Calculated properties

InB₃P₄ (P4̄3m, no. 215) (fixed GaB₃P₄ cell) was studied in PBE0, where its theoretical E_gap equals 1.16 eV.

Within PBE+D3(BJ), zinc(II) selenide (P6₂22, no. 180) is found to have a theoretical E_gap of 0.67 eV. Measurements on ZnSe (cubic, F-43m) find a band gap of 2.6 eV.

Within PBEsol+D3(BJ), gallium(II) sulfide (F4̄3m, no. 216) is found to have a theoretical E_gap of 0.00 eV. Experiment gives GaS (hexagonal, P63/mmc) a band gap of 2.59 eV (indirect).

ordered In₀.₅Al₁.₅O₃ (R3̄, no. 148) was studied in GW (G0W0@PBE), where its theoretical E_gap equals 6.09 eV.

Within AM05, Mn₃FePd₃Ni (Imm2, no. 44) (remark: not the ground state) is found to have a theoretical E_gap of 0.00 eV.

MgSnO2 (P4mm) was studied in LDA, where its theoretical E_gap equals 1.21 eV.

Within HSE, ordered K₁.₅Li₀.₅O (Pn3̄m, no. 224) is found to have a theoretical E_gap of 2.96 eV.

Mg4HfTiSe8 (P2221) was studied in HSE, where its theoretical E_gap equals 1.57 eV.

Pb₂LaTaO₆ (Pmm2, no. 25) was studied in GGA-PBEsol, where its theoretical E_gap equals 1.75 eV.

Within GGA-PBE, NaNbS2 (P63/mmc) is found to have a theoretical E_gap of 0.61 eV.

Within B3LYP, GaPO4 (C2221) is found to have a theoretical E_gap of 6.75 eV. Experimentally, GaPO4 (P3121) has a band gap of 7.1 eV.

Within GGA-PBE, Li₂HfWSe₆ (R3, no. 146) is found to have a theoretical E_gap of 0.36 eV.